Simulation summary

## Cu4MnSe4 (I-42m), (001) surface, 11.1 Å film
BLYP results
electron work function: 4.14 eV

## BiRhS₂ (R3̄m, No. 166), Rh_Bi⁰, supercell size: 28 atoms
r²SCAN results
average outward displacement of the defect's nearest neighbors: -0.194 Å
largest host-atom relaxation distance: 0.472 Å

## AuPd₂La₅ (I4/mcm, No. 140), Va_La⁰ (14-fold site), 32-atom supercell, referenced to the pure elements
r²SCAN results
E_f: 0.95 eV

## ZnMoO4 (C2/m), neutral Kr interstitial, 24-atom cell
DD-RSH-CAM results
computed widest DOS gap near the Fermi level EF: 6.415 eV
computed electronic gap between occupied and empty levels: 6.415 eV
lab value: undoped ZnMoO4 (wolframite, P2/c): band gap = 3.22 eV

## CuMg₅, slab cut parallel to the (101̄0) plane, t_film ≈ 9 Å, surface ∥ parent {11-20}_hex, Ag replacing the outermost Mg
TM results
electron work function: 4.24 eV

## Ru₂Ge (Pnma, No. 62)
r²SCAN results
formation enthalpy: -0.09 eV atom⁻¹

## TaPt2S2Se4 (Cm)
r²SCAN results
density of states within about 0.4 eV of the Fermi energy: 0.365 states/eV per atom

## Nb₄TaGe₃ (1 0 1) (I4/mcm, No. 140), 9.1 Å thick
rev-vdW-DF2 results
density of states within about 0.2 eV of the Fermi energy: 0.646 states/eV per atom

## Al₄ScY₅ (1 1 0) (P4/mmm, No. 123), 10.1 Å thick
WC results
density of states within about 0.2 eV of the Fermi energy: 0.985 states/eV per atom

## YAgZrS4 (Imma)
PET-OMat-S (machine-learned potential) results
G_VRH: 22.90 GPa
Hill-averaged Young's modulus: 61.16 GPa
isotropic Poisson ratio (VRH): 0.335
vL (polycrystal): 4.726 km/s
polycrystalline shear wave velocity: 2.352 km/s
elastic-constant Debye temperature TD: 273.0 K

## NiPd₃Se₆ (R3, No. 146), S_Se (site 1 of 2), sublattice concentration 1/24
GGA-PBEsol results
substitution energy: 0.02 eV

## Ti2PdSi2 (P4/mbm), neutral Si vacancy, 30-atom cell, from the pure elements
PET-OMat-S (machine-learned potential) results
E_f: 2.31 eV

## CaMo2Ge2C (P4/mmm), B substituting for C, 1 in 4
HSE06 results
substitution energy: -0.14 eV

## AlNi₅Se₂ (I4/mmm, No. 139), freestanding sheet, 1 monolayer
r2SCAN+D3(BJ) results
cleavage energy Ecl: 0.56 J/m2

## InCd₂AgS₄ (I4̄2m, No. 121), Ti_In, sublattice concentration 1/5
HSE03 results
computed widest DOS gap near the Fermi level EF: 1.028 eV
computed electronic gap between occupied and empty levels: 0.753 eV
total magnetization of the cell: 1 Bohr magnetons
maximum local spin moment: 0.825 Bohr magnetons

## MgHfAs2 (R-3m), (11-20) surface, 7.6 Å film
r2SCAN+D3(BJ) results
ionisation energy: 4.64 eV

## ordered ZnS₀.₂Se₀.₄Te₀.₄ (I4̄m2, No. 119), Au_Zn (next to 4 Te), sublattice concentration 1/15
GGA-PBEsol results
substitution energy: 1.30 eV

## ReMo₂WSe₈ (Pm, No. 6), freestanding sheet, 1 monolayer
r2SCAN+D3(BJ) results
electron work function: 3.88 eV

## MoW₂Ta₂S₁₀, Va_Ta⁰ (site 1 of 2) in a sheet, 30-atom supercell, referenced to the pure elements
GGA-PBEsol results
E_f: 6.48 eV

## Ge₅Si (1 0 0) (P2₁/m, No. 11), H-passivated thin film, t = 13.8 Å
HSE06 results
electron affinity χ: 3.37 eV

## CaCu8As4 (I4/m), neutral Cu interstitial, 26-atom cell
r²SCAN results
largest host-atom relaxation distance: 0.673 Å

## dimagnesium silicide (Mg₂Si) (Pnma, No. 62), Al_Si, sublattice concentration 1/16
vdW-DF2 results
remark: doubtful: it includes the strain energy of another functional's geometry
substitution energy: 0.50 eV

## Y₂CN₂O₂ (P3̄m1, No. 164)
HSE12 results
computed direct gap Eg,dir: 5.588 eV

## Pt₂Ca₂Ge (Fdd2, No. 43)
HSE06 results
remark: doubtful: it includes the strain energy of another functional's geometry
formation enthalpy: -1.03 eV atom⁻¹

## CoRhW₂ (I4/mmm, No. 139), Ag_Rh, sublattice concentration 1/8
r²SCAN results
cell length a: 3.792 Å
unit-cell parameter c: 7.715 Å
⟨dNN⟩ (dopant site, 12-fold coordination): 2.723 Å
relative change in volume per atom: 0.585 %

## Hg₂MgTe₃ (0 1 0) (Imm2, No. 44), 6.9 Å thick
PBEsol+D3(BJ) results
ionisation energy: 5.43 eV

## Rh5Sn7 (I4mm), neutral Sn-on-Rh antisite (10-fold site), 36-atom cell
GGA-PBEsol results
density of states within about 0.4 eV of the Fermi energy: 0.361 states/eV per atom

## Cd₂Cu₂Ba₂S₅ (1 0 0) (C2/m, No. 12), 19.9 Å thick
HISS+SOC results
computed direct gap Eg,dir: 2.662 eV
lab value: bulk Cd2Cu2Ba2S5 (C2/m): band gap = 2.21 eV (UV-vis diffuse reflectance)

## Mo₂NbTi (Fm3̄m, No. 225)
MS-PBEl results
remark: doubtful: it includes the strain energy of another functional's geometry
formation enthalpy: -0.09 eV atom⁻¹

## VTi₂CN₂ (I4/mmm, No. 139)
GGA-PBEsol results
density of states within about 0.4 eV of the Fermi energy: 0.420 states/eV per atom

## RhAu8 (I4/mmm)
PET-OMat-S (machine-learned potential) results
lowest ω_opt(Γ) (< 0 if imaginary): 63.87 cm-1

## Zn₂YbAs₂ (112̄0) (P3̄m1, No. 164), 6.2 Å thick
GGA-PBEsol results
electron work function: 3.76 eV